Calculated properties

Formula & Symmetry & Case & Functional & Remark & Result & experiment \\
\hline
CrV$_{2}$S$_{6}$ & C2/m, monoclinic & ultrathin sheet, 2L & r2SCAN+D3(BJ) & doubtful: the cells may differ in a second way, such as a distortion that only some of them made, so their differences needn't come from the stated change & magnetic moment per atom 0.5 μ_B/atom & - \\
cubic perovskite ZrBaO$_{3}$ & - & neutral interstitial fluorine atom, cell size N$_{atoms}$ = 40 & PBEsol & - & calculated maximum bandgap in the neighbourhood of the Fermi energy 2.650 eV; calculated energy of the lowest unoccupied state relative to the highest occupied state 0.000 eV & undoped ZrBaO3 (perovskite, Pm-3m): band gap = 5.0 eV (powder, optical spectroscopy) \\
Zn$_{3}$S$_{2}$Te & R3m, rhombohedral & - & r2SCAN0 & - & calculated maximum bandgap in the neighbourhood of the Fermi energy 2.286 eV; calculated energy of the lowest unoccupied state relative to the highest occupied state 2.286 eV & - \\
Rh$_{3}$PdCa$_{2}$Ge$_{2}$P$_{2}$ & C2, monoclinic & - & r2SCAN & - & formation energy from the elements -0.9 eV per atom & - \\
ZnCu$_{2}$Y$_{3}$Mg$_{3}$ & P31m, trigonal & palladium on the copper site, 1/6 substitution & HSE06 & - & average DOS within approximately ±0.4 eV of the Fermi level 0.588 states/eV per atom & - \\
CoSc$_{2}$Mg & P4/mmm, tetragonal & - & PBEsol+DMFT & - & max. long-lived d moment (PM state) 0.320 μ_B; highest instantaneous on-site magnetic moment of the d electrons 1.431 μ_B; mass enhancement factor 1.316 & - \\
InK$_{2}$CsBr$_{4}$ & I4/mmm, tetragonal & - & r2SCAN-L & - & volume 39 Å³ per atom & - \\
MnP-type MoAs & Pnma, orthorhombic & - & optPBE-vdW & - & average DOS within approximately ±0.4 eV of the Fermi level 0.704 states/eV per atom & - \\
Au$_{2}$RhSr$_{8}$ & C2/m, monoclinic & - & r2SCAN & - & volume 41 Å³ per atom & - \\
TlRbI$_{2}$ & R3m, rhombohedral & (11$\bar{2}$0) surface, t$_{film}$ = 7.4 Å & HSE06 & - & EA 2.1 eV & - \\
In5Ga3Te4Se4 & P3m1 & As substituting for Se (site 2 of 4), 1 in 12 & r2SCAN+D3(BJ) & - & lattice parameter a 4.080 angstrom; c 33.91 angstrom; average distance from the impurity site to the 3 nearest atoms 2.491 angstrom; relative change in mean atomic volume -0.420 % & - \\
ZnBeSe$_{2}$ & P$\bar{4}$m2, tetragonal & sulfur on the selenium site, 1/16 substitution & HSE06 & doubtful: it includes the strain energy of another functional's geometry & substitution energy -0.2 eV & - \\
Bi$_{4}$Sb$_{2}$SeTe$_{8}$ & - & neutral selenium antisite on the antimony site in a sheet, cell size N$_{atoms}$ = 30 & HSE06 & doubtful & work function φ 5.2 eV & - \\
FeGe2 & P42/mnm & - & r2SCAN & - & optical absorption threshold at 10 per micron 1.622 eV; power reflection coefficient at 589 nm 46.09 %; refractive index at 589 nm 4.968; extinction coefficient at 589 nm 1.114; refractive index at 193 nm 1.212; extinction coefficient at 193 nm 2.498 & - \\
PdTl$_{2}$ClBr$_{3}$ & Amm2, orthorhombic & (010) surface, t$_{film}$ = 10.1 Å & mBEEF & - & EA 4.0 eV & - \\
Au$_{8}$Pt & I4/mmm, tetragonal & - & MACE-MPA-0 (machine-learned potential) & without LO-TO splitting & highest optical phonon frequency at Γ 122 cm-1 & - \\